Computed values

* CsK2Al3Bi3H3 (space group R3): SevenNet-l3i5 (machine-learned potential) energy of formation -0.3 eV/atom
* KO3Ta (space group Pm-3m), uniaxial strain ∥ [001]: +2.4%, transverse dimensions constant: PBEsol0 calculated band gap 4.1 eV; vs measured: unstrained KO3Ta (perovskite, Pm-3m): band gap 3.5 eV
* ordered Ta0.5Nb0.5VO5 (space group Amm2): N12 calculated band gap 1.5 eV
* Cr5Ti (space group C2/m), (010) plane strained biaxially by -2.4%, remaining dimensions unchanged: PBEsol density of states within about 0.2 eV of the Fermi level 0.610 states/eV per atom, energy relative to the unstrained cell 23.98 meV/atom, mean in-plane stress, positive in tension -14.46 GPa
* ordered Rb0.5K0.5LiSe (space group P4mm), biaxially strained by -3% in the (110) plane: PBEsol volume 24 Å³/atom
* SnVZr (space group P4/nmm): r2SCAN density of states within about 0.2 eV of the Fermi level 0.508 states/eV per atom
* As2CsMg4P (space group P4/mmm): HSE06 (remark: without LO-TO splitting) top optical phonon 324 cm-1
* Cu2GaZn3 (space group P-4m2): vdW-DF2 (remark: doubtful: it includes the strain energy of another functional's geometry) energy of formation 0.0 eV/atom
* ordered In0.6Ga0.4As0.8P0.2 (space group Cm): PBEsol calculated band gap 0.0 eV
* ordered Ba0.5Ca0.5InN (space group Imma), at the lattice parameters of BaSrIn2N2: r2SCAN (remark: without LO-TO splitting) top optical phonon 590 cm-1
* AlGaGe2O8Sr (space group P3): PBEsol mean electronic relative permittivity 2.937, long-wavelength refractive index (mean over directions) 1.714, birefringence (extraordinary less ordinary index) -0.002
* ordered Sc0.5Al0.5N (space group R-3m), at 2.5 GPa: PBE0 calculated band gap 2.6 eV
* CdPb2S3 (space group Immm): HSE06 lowest optical phonon at the zone centre (negative if imaginary) -52.99 cm⁻¹
* F2Ti (space group R3m): optB88-vdW volume 12 Å³/atom; vs measured: F2Ti (Fm-3m): volume 11.42 Å³/atom (diffraction)
* C3TaV2 (space group P4/nmm): PET-OMat-S (machine-learned potential) energy of formation -0.5 eV/atom
* Cd4S2SnTe3 (space group R3m): PBEsol+D3(BJ) mean electron mass 0.14 m_e
* IrMo2 (space group I4/mmm): MACE-MPA-0 (machine-learned potential) energy of formation -0.1 eV/atom
* CsH6RuY (space group F-43m): HSE06 (remark: without LO-TO splitting) top optical phonon 1751 cm-1
* RaGa2H6 (space group R3m): r2SCAN calculated smallest direct gap 3.112 eV
* Cu3Mo2Ni (space group P-6m2), at the lattice parameters of Mo2Ru3Ni: PBEsol lowest optical phonon at the zone centre (negative if imaginary) 59.64 cm⁻¹
* O3SnSr (space group Imma): vdW-DF-C09 energy of formation -2.6 eV/atom
* TaMoIrPt (space group Pmmm): PBEsol+DMFT largest lasting moment of a d shell in the paramagnet 0.145 μB, largest instantaneous moment of a d shell 1.750 μB, mass enhancement of the quasiparticles 1.084
* FN2Rb2 (space group C2/m): LDA density of states within about 0.4 eV of the Fermi level 0.366 states/eV per atom
* PdPt2Sb2 (space group R-3m), under uniaxial strain of -1% in the [1-100] direction: r2SCAN (remark: without LO-TO splitting) top optical phonon 178 cm-1
* GeIrRuSi (space group Cmmm): optPBE-vdW volume 14 Å³/atom
* P2ScTi (space group R-3m): r2SCAN lowest optical phonon at the zone centre (negative if imaginary) 195.7 cm⁻¹
* Ba2O6PbZr (space group Fm-3m): HSE06 calculated band gap 3.8 eV
* AgTlTe (space group Pnma), +1.6% biaxial strain in the (001) plane: r²SCAN+rVV10 volume 28 Å³/atom; vs measured: unstrained AgTlTe (Pnma): volume 27.63 Å³/atom (diffraction)
* Ca3O4Zn (space group Pm): r²SCANh calculated smallest direct gap 3.512 eV
* AgBF4 (space group Cmcm): PBEsol volume 13 Å³/atom; vs measured: AgBF4 (Pnma): volume 12.09 Å³/atom (diffraction)
* AuBiOSe (space group P4/nmm), on the lattice of AgBiOSe: HSE06+D3(BJ) calculated smallest direct gap 1.057 eV
* Mg3Zn5O8 (space group P3m1): LDA calculated smallest direct gap 1.307 eV